DFT results

We ran DFT (r2SCAN) on Sr4NaSiS4 [#111] and found that its average volume per atom is 27 A^3/atom.
When BaNb4O6 [P4/mmm] is calculated with DFT (r2SCAN), the average volume per atom is 13 A^3/atom.
When Au3LuO6 [#164] is calculated with DFT (r2SCAN), the average volume per atom is 14 A^3/atom.
When In16Se7S16F [#6] is calculated with HSEsol, the average volume per atom is 30 A^3/atom.
When Cm2MoO6 [#19] is calculated with r2SCAN+U, the average volume per atom is 14 A^3/atom.
When Ni12Zn6GdNaO32 [#8] is calculated with hybrid DFT (HSE06), the average volume per atom is 10 A^3/atom.
When PtNi15Mg8O24 [#35] is calculated with r2SCAN+U, the average volume per atom is 9 A^3/atom.
When Ti4WC4N [P63/mmc] is calculated with DFT (r2SCAN), the average volume per atom is 10 A^3/atom.
When AgCu2TaSe4 [Pma2] is calculated with DFT (r2SCAN), the average volume per atom is 25 A^3/atom.
We ran DFT (r2SCAN) on Mo6Ga2N9 [#189] and found that its average volume per atom is 13 A^3/atom.
When W24N47H [#5] is calculated with r2SCANh, the average volume per atom is 20 A^3/atom.
When KCuZrTeSe2 [Cmcm] is calculated with DFT (r2SCAN), the average volume per atom is 27 A^3/atom.
When MgBeAl2Si2N6 [Pc] is calculated with DFT (r2SCAN), the average volume per atom is 10 A^3/atom.
When Ni25ZrY4 [#65] is calculated with DFT (r2SCAN), the average volume per atom is 13 A^3/atom.
When Ag4LiF5 [#79] (spin-unpolarized) is calculated with DFT (r2SCAN), the average volume per atom is 13 A^3/atom.
When P2O3 [P21/c] is calculated with DFT (r2SCAN), the average volume per atom is 16 A^3/atom. As measured, P2O3 (P21/m) has a volume of 16.60 Å³/atom (diffraction).
We ran DFT (r2SCAN) on NaLiS [P4/nmm] and found that its average volume per atom is 17 A^3/atom.
When ZnGe2Se3 [Pmmn] is calculated with DFT (r2SCAN), the average volume per atom is 25 A^3/atom.
We ran DFT (r2SCAN) on pyrite-type SiO2 [Pa-3] and found that its average volume per atom is 7 A^3/atom. When SiO2 (P3221) is measured, the volume is 12.54 Å³/atom (diffraction).
We ran r2SCAN+rVV10 on NiZrGe [#62] and found that its average volume per atom is 15 A^3/atom.
We ran DFT (r2SCAN) on Cu6Mg6Ca [#71] and found that its average volume per atom is 17 A^3/atom.
We ran DFT (r2SCAN) on CuNi7Ge2Si2 [#189] and found that its average volume per atom is 12 A^3/atom.
When β-SrCN2 is calculated with HSEsol, the average volume per atom is 17 A^3/atom. When it is measured, the volume is 17.12 Å³/atom (293 K, diffraction).
When Th2LiN3 [#71] is calculated with DFT (r2SCAN), the average volume per atom is 15 A^3/atom.